Simulation summary

formula, space group, method, r2SCAN gap with SOC [eV], observed
RhSi2O(PO4)3, P321, r²SCAN + SOC, 2.69, -
Li2Ag2ZnF6, C2/m, r²SCAN + SOC, 2.27, -
ordered Ba0.5Sr0.5Se0.5S0.5, R3m, r²SCAN + SOC, 2.40, -
K2TlAsF6, P1, r²SCAN + SOC, 4.29, -
LiCdScBr6, P-31c, r²SCAN + SOC, 3.14, -
Rb3CaMg2F9, P-3m1, r²SCAN + SOC, 8.06, -
TaTe2Br6, P-1, r²SCAN + SOC, 1.01, -
Y6MgSi2Se14, P3, r²SCAN + SOC, 2.16, -
Ba5P2O2, Fmmm, r²SCAN + SOC, 1.05, -
CdCl2-type CdBr2, R-3m, r²SCAN + SOC, 3.35, optical gap 4.96 eV (lowest exciton absorption band)
LiHfON, P4/mmm, r²SCAN + SOC, 0.13, -
Rb2NaTl3Br6, C2/m, r²SCAN + SOC, 3.34, -
MgSe2, R-3m, r²SCAN + SOC, 0.26, -
BaGaSb, P3m1, r²SCAN + SOC, 0.21, -
CdSbS2Cl, Pnma, r²SCAN + SOC, 1.91, -
C10H8F2O2, P-1, r²SCAN + SOC, 4.87, -
ordered TlCd0.5Zn0.5F3, P4/mmm, r²SCAN + SOC, 4.07, -
ordered CuIn0.5Al0.5S2, I-4, r²SCAN + SOC, 1.15, -
ADP (NH6PO4), I-42d, r²SCAN + SOC, 6.22, optical gap 6.8 eV (approximate one-photon absorption edge)
Cs2KScAs2, Ibam, r²SCAN + SOC, 1.50, -
Rb2SrAs2O7, C2/c, r²SCAN + SOC, 4.43, -
Ta2Pt3S8, Pbam, r²SCAN + SOC, 0.80, -
RbAu(SO4)2, C2/m, r²SCAN + SOC, 1.76, -
K2Hf2S5, C2/c, r²SCAN + SOC, 2.44, -